{"compound": "HfScW₂VMo", "space_group": "Cm, No. 8", "method": "DFT-PBEsol", "cell volume per atom [A^3/atom]": 17.3}
{"compound": "In₂GaSb₃", "space_group": "Pm, No. 6", "method": "DFT-PBE", "remark": "doubtful", "Hill-averaged shear modulus G_H [GPa]": 19.53, "Young's modulus (Voigt–Reuss–Hill average) [GPa]": 50.20, "isotropic Poisson ratio (VRH)": 0.285, "empirically estimated Vickers hardness [GPa]": 2.950}
{"compound": "Ni₂GeSi(100) surface", "space_group": "Pmn2₁, No. 31", "system": "6.7 Å thin film", "method": "DFT-PBEsol", "E_vac − E_F [eV]": 4.72}
{"compound": "BaSrBi₆", "space_group": "P4/mmm, No. 123", "method": "MACE-MPA-0 (machine-learned potential)", "formation energy [eV per atom]": -0.47}
{"compound": "MgZnO₂(010) surface", "space_group": "Pmc2₁, No. 26", "system": "17.0 Å thin film", "method": "HSE06@PBE", "ionization energy [eV]": 7.77}
{"compound": "LiAlC", "space_group": "F4̄3m, No. 216", "method": "HSE06@PBE", "calculated band-gap energy [eV]": 1.56}
{"compound": "In₂AlGa₅", "space_group": "Fmmm, No. 69", "system": "Hg replacing Ga (Hg_Ga) (12-fold site), Hg doping level: 20%", "method": "DFT (LDA)", "density of states within about 0.4 eV of the Fermi energy [states/eV per atom]": 0.403}
{"compound": "BiSbSTe₂", "space_group": "R3m, No. 160", "system": "2D sheet, 1 ML", "method": "HSE06@PBE", "calculated band-gap energy [eV]": 1.24}
{"compound": "In₃Al₂As₅", "space_group": "Imm2, No. 44", "method": "DFT (LDA)", "calculated band-gap energy [eV]": 0.00}
{"compound": "LiCd", "space_group": "Fd-3m", "method": "PBE+D3(BJ)", "remark": "doubtful: it includes the strain energy of another functional's geometry", "formation energy [eV per atom]": -0.27}
{"compound": "BaZnAsF", "space_group": "P4/nmm, No. 129", "system": "neutral vacant F site (Va_F), 32-atom supercell, referenced to the pure elements", "method": "DFT-r2SCAN", "remark": "doubtful", "E_f [eV]": 6.46}
{"compound": "MnNiAl2", "space_group": "P4/mmm", "system": "(110) surface, 7.8 Å film", "method": "PET-OMat-S (machine-learned potential)", "E_surf [J/m2]": 1.72}
{"compound": "Na₃LiBr₂Cl₂", "space_group": "Cmm2, No. 35", "method": "DFT-PBE", "polycrystalline transverse sound velocity [km s⁻¹]": 1.309, "θ_D from elastic constants [K]": 141.2}
{"compound": "BaTi2As2O", "space_group": "P4/mmm", "experiment": "a = 4.046, c = 7.272 Å (powder)", "method": "DFT-PBE", "a-axis length [Å]": 4.061, "c lattice constant [Å]": 7.383}
{"compound": "Al₂B₃As₅(112̄0) surface", "space_group": "R3m, No. 160", "system": "3.6 Å thin film", "method": "PBE+D3(BJ)", "ionization energy [eV]": 5.34}
{"compound": "HfSiO₄(010) surface", "space_group": "Cmmm, No. 65", "system": "6.5 Å thin film", "method": "r2SCAN+D3(BJ)-ATM", "E_surf [J/m2]": 1.30}